Calculated properties

[r2SCAN+U, with HSE06's ε∞] tetragonal CoBa2Si2O7: largest squared coupling factor of the longitudinal thickness mode = 0.0 %, maximum longitudinal piezoelectric voltage coefficient = 3.9 mV m/N, maximum energy harvesting figure of merit e31,f²/ε = 0.1 GPa, largest squared coupling factor of the thickness-shear mode = 0.1 %
[HSE06+D3] TlTeSe2 (P-1): density = 7.16 g/cm^3, energy above the convex hull of competing phases = 63 meV atom⁻¹
[r2SCAN+rVV10] ordered PdSe0.5S0.5 (P42, no. 77): compression modulus = 118 GPa
[r2SCAN] (331)-oriented Heusler InZrPd2 surface: surface energy γ = 1.54 J m-2
[r2SCAN] Al2Pt5Y (I4/mmm, no. 139): modulus of elasticity in shear = 74 GPa, Young's modulus = 196 GPa
[r2SCAN] L12 Cu3Pt: atomic volume = 12.5 Å^3/atom
[r2SCAN] Y4ThAs5 (Immm): atomic volume = 25.2 Å^3/atom
[r2SCAN+rVV10] half-Heusler PtTiGe: density = 10.05 g/cm^3, energy above the convex hull of competing phases = -211 meV atom⁻¹, crystal binding energy relative to isolated atoms = 5.99 eV atom⁻¹
[r2SCAN] ZrBa6O8 (Fm-3m, no. 225): high-frequency dielectric constant ε∞ (r2SCAN) = 3.67
[r2SCAN] Zn2TiGe (P4/mmm, no. 123): magnetic moment per atom = 0.00 μB per atom
[r2SCAN+rVV10] NdMg (Pm-3m): atomic volume = 29.1 Å^3/atom [observed: volume = 28.96 Å³/atom (diffraction)]
[strained cells' levels (r2SCAN, without spin-orbit coupling)] K2Te3 (Pnma, no. 62): deformation potential constant for holes = 0.9 eV